Computed values

We ran GGA-PBEsol on orthorhombic Ge$_2$Si$_3$ (Imma, orthorhombic) (-1% biaxial strain in the (010) plane) and found that its average volume per atom is 20.7 Å³ per atom.

When Hf2Zr2S5Te3 (Pm) (-2.4% uniaxial strain along [001]) is calculated with rev-vdW-DF2, the average volume per atom is 25.2 Å³ per atom.

We ran r²SCAN on TaV3Pd4 (P-1) and found that its average volume per atom is 14.8 Å³ per atom.

We ran GGA-PBEsol on TlTaF6 (R-3m) and found that its average volume per atom is 17.7 Å³ per atom.

When Cs2AgBiCl6 double perovskite (Fm-3m) is calculated with SevenNet-0 (machine-learned potential), the average volume per atom is 32.9 Å³ per atom. Experimentally, it has a volume of 31.43 Å³/atom (293 K, diffraction).

When Hf3Sn (Pm-3n) is calculated with HSE06, the average volume per atom is 21.5 Å³ per atom.

When tetragonal IrWO$_4$ (I4$_1$md, tetragonal) (-1.6% uniaxial strain along [100]) is calculated with GGA-PBEsol, the average volume per atom is 10.9 Å³ per atom.

We ran GGA-PBEsol on trigonal Ga$_2$BAs$_2$Sb (P3m1, trigonal) and found that its average volume per atom is 21.3 Å³ per atom.

We ran HSE06 on rhombohedral TiBi$_2$ScO$_6$ (R3, rhombohedral) and found that its average volume per atom is 12.9 Å³ per atom.

We ran MACE-MPA-0+D3(BJ) (machine-learned potential) on trigonal NaSrSbCl$_6$ (P312, trigonal) and found that its average volume per atom is 29.2 Å³ per atom.

We ran SevenNet-0 (machine-learned potential) on CaLi4As2 (R-3m) and found that its average volume per atom is 18.2 Å³ per atom.

When NaCu2SbS4 (I-42m) is calculated with r²SCAN, the average volume per atom is 21.6 Å³ per atom.